{"formula": "ordered GeS0.5Se0.5", "sg": "P2_1/m", "case": "2D form, 2-layer", "xc": "HSE06@PBE", "calculated smallest direct gap [eV]": 1.749, "expt.": "bulk GeS0.5Se0.5 (alloy, Pnma): smallest direct gap = 1.38 eV (polarised absorption and photoreflectance)"}
{"formula": "ordered YTiGe0.5Si0.5", "sg": "P4mm", "case": "neutral Ti antisite on the Y site (Ti_Y) (next to 1 Ge, 4 Si and 4 Ti), vs. pure elements, 24 atoms/cell", "xc": "LDA", "energy of formation [eV]": 0.71}
{"formula": "CsGeBr2Cl", "sg": "Cm", "xc": "PET-OMat-S (machine-learned potential)", "transverse wave speed cT in a polycrystalline solid [km s⁻¹]": 1.224, "ΘD (elastic) [K]": 121.0}
{"formula": "zinc-blende CdS", "sg": "F-43m", "case": "(110) surface, 18.7 Å film", "xc": "HSE06", "E_vac − E_VBM [eV]": 6.61, "expt.": "CdS (phase not stated): ionisation energy = 6.7 eV (single crystal, (110) face, 1x1 surface)"}
{"formula": "CaTe", "case": "slab model of the (110) surface, ~9 Å thick, outermost Ca replaced by Cd", "xc": "GGA-PBEsol", "electron affinity [eV]": 5.30}
{"formula": "chalcopyrite CuAlS2", "case": "(110) surface plane, 7.5-Å-thick slab", "xc": "GGA-PBE", "E_vac − E_VBM [eV]": 5.53}
{"formula": "Mg2PdZn", "sg": "P4/mmm", "xc": "GGA-PBEsol", "near-Fermi-level density of states (DOS, window half-width ≈ 0.2 eV) [states/eV per atom]": 0.309}
{"formula": "LiMgH3", "sg": "R3c", "xc": "r²SCAN", "calculated energy gap [eV]": 4.65}
{"formula": "CoNi2Si6", "sg": "P-3m1", "case": "(10-10) surface, 6.5 Å film", "xc": "LDA", "remark": "doubtful: it includes the strain energy of another functional's geometry", "surface energy per unit area [J/m²]": 2.01}
{"formula": "Y2InN3", "sg": "P-3m1", "case": "neutral Y-on-In antisite, 24-atom cell, from the pure elements", "xc": "GGA-PBEsol", "energy of formation [eV]": -3.72}
{"formula": "ordered HgS0.5Te0.5", "sg": "R3m", "case": "(11-20) surface plane, 4.4-Å-thick slab", "xc": "PET-MAD-S 1.6 (machine-learned potential)", "surface energy per unit area [J/m²]": 0.13}
{"formula": "Fe", "sg": "Fm-3m", "case": "(110) surface plane, 4.8-Å-thick slab", "xc": "WC", "remark": "doubtful: it includes the strain energy of another functional's geometry", "surface energy per unit area [J/m²]": 3.54, "expt.": "Fe (δ, Im-3m): mean surface energy = 2.08 J/m² (at the melting point)"}
{"formula": "zinc-blende GaSb", "sg": "F-43m", "case": "(110) surface, 4.4 Å film", "xc": "LDA", "E_vac − E_VBM [eV]": 5.07, "expt.": "ionisation energy = 4.79 eV (single crystal, (110) face, 1x1 surface)"}
{"formula": "Y2AlN3", "sg": "R3", "xc": "PBE0@PBE", "calculated energy gap [eV]": 4.30}
{"formula": "Hf2Zr2N3", "sg": "R3m", "xc": "r²SCAN", "remark": "doubtful", "near-Fermi-level density of states (DOS, window half-width ≈ 0.4 eV) [states/eV per atom]": 0.407}
{"formula": "GaAlNAs", "sg": "P3m1", "case": "neutral Ga-on-Al antisite, 36-atom cell", "xc": "GGA-PBEsol", "remark": "doubtful", "near-Fermi-level density of states (DOS, window half-width ≈ 0.4 eV) [states/eV per atom]": 0.144}